Computed values

GFN1-xTB (tight binding) gives Ru11Rh (Amm2) (-1.2% biaxial strain in the (010) plane) a volume per atom of 14 A^3/atom.

GFN1-xTB (tight binding) gives TaSi4C5 (P3m1) (+1.5% biaxial strain in the (0001) plane) a volume per atom of 12 A^3/atom.

PBEsol predicts that TaVS5 (I4mm) has a volume per atom of 31 A^3/atom.

In experiments on InBi (P4/nmm), the volume is 29.88 Å³/atom (diffraction). PBE+D3(BJ) gives InBi (indium bismuthide) (F-43m) a volume per atom of 38 A^3/atom.